Q: What does DFT-PBE give for Sn-site Zn (Zn_Sn) in δ-AuSn (1 of 16 replaced)?
A: The lattice parameter along the a axis is 4.376 Å, the unit cell dimension c is 5.655 Å, the average nearest-neighbor distance at the 6-coordinate dopant site is 2.794 Å and the change in average atomic volume is -1.349 %.

Q: What does DFT-PBE give for Te-site Cl (Cl_Te) in wurtzite CdTe (1 of 18 replaced)?
A: The lattice parameter along the a axis is 4.695 Å, the unit cell dimension c is 7.622 Å, the average nearest-neighbor distance at the 4-coordinate dopant site is 2.910 Å and the change in average atomic volume is 0.325 %.

Q: What does rev-vdW-DF2 give for rhombohedral GeSb2STe3 (space group R3m, no. 160)?
A: The lattice parameter along the a axis is 4.194 Å, the unit cell dimension c is 39.98 Å, the density is 5.979 g/cc, the average nearest-neighbor distance is 2.899 Å and the average interlayer spacing is 13.33 Å.

Q: What does DFT-PBE give for tetragonal FeNi3ZnAl3 (space group P4mm, no. 99)?
A: The lattice parameter along the a axis is 2.923 Å, the unit cell dimension c is 11.24 Å, the density is 6.538 g/cc, the average nearest-neighbor distance is 2.483 Å and the minimum atomic pair distance r_min is 2.467 Å.

Q: What does DFT-PBEsol give for orthorhombic NiCuZn2 (space group Pmmm, no. 47)?
A: The lattice parameter along the a axis is 2.638 Å, the cell length b is 3.404 Å and the unit cell dimension c is 5.292 Å.

Task: estimate the DFT-PBEsol result for orthorhombic In2AlN3 (space group Cmc2_1, no. 36).
Answer: lattice parameter along the a axis 3.366 Å, cell length b 17.66 Å and unit cell dimension c 5.499 Å

Task: estimate the DFT (r2SCAN) result for monoclinic Au2P3 (space group C2/m, no. 12).
Answer: lattice parameter along the a axis 5.888 Å, cell length b 14.44 Å, unit cell dimension c 4.729 Å, density 8.440 g/cc, average nearest-neighbor distance 2.262 Å and conventional unit cell angle β 107.6 degrees
Experimentally, it has a = 5.863, b = 14.439, c = 4.674 Å (X-ray diffraction, on the paper's own axes).

Task: estimate the DFT-PBEsol result for Ge-site Bi (Bi_Ge) in monoclinic SnGe2SiO8 (space group C2, no. 5) (1 of 4 replaced).
Answer: lattice parameter along the a axis 7.123 Å, cell length b 7.116 Å, unit cell dimension c 7.702 Å, average nearest-neighbor distance at the 4-coordinate dopant site 2.119 Å and change in average atomic volume 6.068 %

Q: What does DFT-PBEsol give for As-site Si (Si_As) in ThCr2Si2-type BaRu2As2 (space group I4/mmm, no. 139) (Si doping level: 6.25%)?
A: The lattice parameter along the a axis is 4.151 Å, the unit cell dimension c is 11.96 Å, the average nearest-neighbor distance at the 4-coordinate dopant site is 2.332 Å and the change in average atomic volume is -0.372 %.

Q: What does PBE+D3(BJ) give for MoSeTe (space group Pnma)?
A: The lattice parameter along the a axis is 6.033 Å, the cell length b is 3.356 Å, the unit cell dimension c is 12.95 Å, the density is 7.663 g/cc, the average nearest-neighbor distance is 2.623 Å and the average interlayer spacing is 6.475 Å.

Q: What does DFT (r2SCAN) give for tetragonal PbSn4Te5 (space group I4/mmm, no. 139)?
A: The lattice parameter along the a axis is 4.533 Å and the unit cell dimension c is 32.02 Å.

Task: estimate the DFT (r2SCAN) result for Cl substituting for O (site 5 of 5) in Ag2Nb4O11 (space group R3c) (1 in 22).
Answer: lattice parameter along the a axis 6.392 Å, unit cell dimension c 36.54 Å, average nearest-neighbor distance at the 3-coordinate dopant site 2.601 Å and change in average atomic volume 4.029 %